We ran DFT (PBE) on CoVAsO₆ [No. 9] and found that its largest single-site spin moment (m_max) is 2.519 μ_B.
Experimentally, CdSe (P63mc) has a bulk modulus of 53 GPa (wurtzite). When hexagonal CdSe is calculated with r2SCAN meta-GGA, the bulk elastic modulus is 52 GPa.